compound & symmetry & functional & result & lab value \\
\hline
B1 Co1 O3 & R-3c, No. 167 & r2SCAN meta-GGA & theoretical direct gap Eg^dir 1.29 eV & - \\
Au2 F19 Sb3 Xe2 & P-1, No. 2 & r2SCAN+rVV10 & theoretical direct gap Eg^dir 1.04 eV; theoretical band gap with SOC 0.96 eV & - \\
Ca2RuO4 & Pbca & r2SCAN meta-GGA & theoretical direct gap Eg^dir 0.60 eV & - \\
SrHfO₃ (strontium hafnate) & Cmcm, No. 63 & r2SCAN meta-GGA & theoretical direct gap Eg^dir 4.60 eV; theoretical band gap with SOC 4.54 eV & SrHfO3 (Pnma): band gap 6.1 eV (film, spectroscopic ellipsometry); SrHfO3 (cubic perovskite, Pm-3m): band gap 6.1 eV \\